Calculated properties

crystal  symmetry  system  functional  remark  result  measured
zirconium(IV) oxide  Pbca  -  DFT-PBEsol  -  ρ 5.170 g/cm³; mean NN distance 2.051 Å; length of lattice vector a 5.526 Å; unit cell dimension b 9.952 Å; length of lattice vector c 5.757 Å; mean Zr-site bond distance (CN = 6) 2.096 Å  a = 10.086, b = 5.261, c = 5.091 Å (powder, time-of-flight neutron diffraction, on the paper's own axes); ZrO2 (α, P21/c): density 5.68 g/cm³
L10 NiCu  P4/mmm  +1% strain applied along the [110] axis  DFT (LDA)  -  length of lattice vector a 2.446 Å; length of lattice vector c 3.495 Å; ρ 9.707 g/cm³; mean NN distance 2.446 Å; shortest Ni–X distance (X in the first shell) 2.446 Å; longest center-to-vertex distance in the Ni coordination polyhedron 2.468 Å  -
bismuth antimonate  P-4m2  -  MACE-MPA-0 (machine-learned potential)  -  V/N 13.0 A^3/atom  BiSbO4 (C2/c): volume 12.86 Å³/atom (293 K, diffraction)
In2GaNSb2  Imm2  -  DFT-PBE  -  density of electronic states g(E) within roughly 0.2 eV on either side of the Fermi level 0.415 states/eV per atom  -
KLiTe2  P63/mmc  pressure: 3 GPa  DFT-HSE06  -  computed VBM–CBM gap 0.44 eV  -
Mo2SSe3  -  sheet, +2% uniaxial strain in its plane, at right angles to a shortest lattice vector  DFT-r2SCAN  doubtful  conduction band minimum below the vacuum level 3.87 eV  -
CsCl-type VFe  -  (001) biaxial strain, ε = -0.5%  DFT-PBEsol  -  ρ 7.777 g/cm³; mean NN distance 2.456 Å; shortest Fe–X distance (X in the first shell) 2.456 Å; longest center-to-vertex distance in the Fe coordination polyhedron 2.456 Å; (001) out-of-plane strain 0.731 %  -
SrPbBr4  P4/nmm  pressure: 8 GPa  DFT-HSE06  -  computed direct band gap 3.190 eV  -
tin(IV) oxide  P6222  -  DFT (LDA)  -  computed direct band gap 2.185 eV  SnO2 (rutile, P42/mnm): band gap 3.5 eV
In8P3NAs4  R3m  -  DFT-PBEsol  -  length of lattice vector a 8.290 Å; length of lattice vector c 20.39 Å; ρ 5.439 g/cm³; mean NN distance 2.455 Å  -
marcasite-type OsAs2  -  (010) biaxial strain, ε = +1%  DFT-PBE  -  direction-averaged hole mass mh (harmonic mean) 1.109 m₀; E_strained − E_unstrained 3.806 meV/atom; mean biaxial stress (tension positive) 3.584 GPa  -
Zn4SSeTe2  P4/mmm  -  SevenNet-l3i5 (machine-learned potential)  -  lowest q = 0 optical phonon frequency ν_opt (minus sign if imaginary) -117.1 cm^-1  -
Ga2Al3PSb4  R3m  (0001) biaxial strain, ε = +2%  DFT-r2SCAN  -  computed direct band gap 0.270 eV  -
Li3V3NbO8  C2/m  (001) biaxial strain, ε = -3%  DFT-PBEsol  -  density of electronic states g(E) within roughly 0.4 eV on either side of the Fermi level 0.477 states/eV per atom; spin polarization around the Fermi energy 7.95 %; largest single-site spin moment (m_max) 1.076 μB; E_strained − E_unstrained 15.10 meV/atom; mean biaxial stress (tension positive) -7.732 GPa  -
FeAu7  I4/mmm  -1% strain applied along the [110] axis  DFT-PBEsol  -  average transverse strain 0.459 %  -
K2AgGaH6  Fm-3m  -  PBE+D3(BJ)  -  computed VBM–CBM gap 0.00 eV  -
lithium metaniobate  R3m  -  GW (G₀W₀@PBE)  doubtful: differences from other cells or methods may come from unequal k-meshes, smearings or other settings  computed direct band gap 5.361 eV  LiNbO3 (R3c): smallest direct gap 3.8 eV (single crystal, optical absorption)
SrAgSi3  I4mm  -  PET-MAD-S 1.6 (machine-learned potential)  -  stiffness matrix element C44 46.58 GPa; Hill-averaged Poisson ratio 0.312; polycrystalline P-wave velocity 4.920 km s⁻¹; transverse sound velocity vt of the polycrystalline aggregate 2.570 km s⁻¹; θD from the mean sound velocity 316.9 K  -
elemental iron  I4/mmm  +2.4% [001] uniaxial strain, lateral dimensions fixed  DFT-PBE  -  computed VBM–CBM gap 0.00 eV  unstrained Fe (Im-3m): band gap 0 eV (a metal, no gap)
Sc2GaN3  Immm  -  DFT-PBE  -  lowest q = 0 optical phonon frequency ν_opt (minus sign if imaginary) 74.46 cm^-1  -
Sr2Mn2ZnPb3  I4mm  -  DFT-r2SCAN  -  electronic DOS g(EF) 0.612 states/eV per atom; spin polarization around the Fermi energy -21.62 %; largest single-site spin moment (m_max) 3.804 μB  -
InAgTe2  P-421m  -  DFT-PBE  -  V/N 29.9 A^3/atom  InAgTe2 (I-42d): volume 33.02 Å³/atom (diffraction)
NbZr3O8  I4/mmm  -  MACE-MPA-0 (machine-learned potential)  -  stiffness matrix element C44 45.78 GPa; Hill-averaged Poisson ratio 0.333; polycrystalline P-wave velocity 7.637 km s⁻¹; transverse sound velocity vt of the polycrystalline aggregate 3.823 km s⁻¹; θD from the mean sound velocity 570.8 K  -
MgGeZnO3  P3m1  -  DFT-PBEsol  -  V/N 13.1 A^3/atom  -